DFT results

Hf3Bi (Pm-3n); DFT (r2SCAN); volume: 22.2 Å³ per atom
ZrRhNiZn (F-43m); r²SCAN+rVV10; volume: 14.6 Å³ per atom
CuGa3As2Se2 (P-4m2), at 4.5 GPa; SCAN0; volume: 20.8 Å³ per atom
Zr3N2 (R-3m), under 4.5 GPa pressure; r²SCAN+SOC; volume: 14.2 Å³ per atom
Ni3Ga2Al (P4/mmm); DFT (r2SCAN); volume: 11.8 Å³ per atom
NbV2Si6 (C222); DFT (PBEsol); volume: 13.2 Å³ per atom
Sc2InAlN4 (R3m), under biaxial strain of +1.5% in the (0001) plane; DFT (r2SCAN); volume: 11.2 Å³ per atom
Cu3Ga (Pm-3m); hybrid DFT (HSE06); volume: 12.6 Å³ per atom
TaTiRu3 (Cmcm); DFT (r2SCAN); volume: 15.0 Å³ per atom
tetragonal perovskite SrRuO3 (I4/mcm), -2% strain applied along the [001] axis; DFT (PBEsol) (remark: doubtful); volume: 11.8 Å³ per atom [lab value: unstrained SrRuO3 (Pnma): volume = 12.08 Å³/atom (diffraction)]
AlSb (P63/mmc), under biaxial strain of -1% in the (0001) plane; DFT (r2SCAN); volume: 23.1 Å³ per atom [lab value: unstrained AlSb (F-43m): volume = 28.86 Å³/atom (diffraction)]
Pt5Au (P4/mmm), under biaxial strain of +1.2% in the (001) plane; r²SCAN+SOC; volume: 15.7 Å³ per atom
AgTlSe2 (R-3m), +1.2% biaxial strain in the (11-20) plane; DFT (PBEsol); volume: 22.8 Å³ per atom [lab value: unstrained AgTlSe2 (P-31m): volume = 28.01 Å³/atom (diffraction)]
Al2NP (R3m); PET-MAD-S 1.6+D3(BJ) (machine-learned potential); volume: 14.7 Å³ per atom
Ti3Ag (P63/mmc); SevenNet-l3i5 (machine-learned potential) (remark: doubtful: it relaxed to a cell whose proportions differ from the given one's by over 8%); volume: 17.1 Å³ per atom [lab value: Ti3Ag (P4/mmm): volume = 17.31 Å³/atom (diffraction)]
ordered In0.5Ga0.5N (P3m1); DFT (r2SCAN); volume: 13.5 Å³ per atom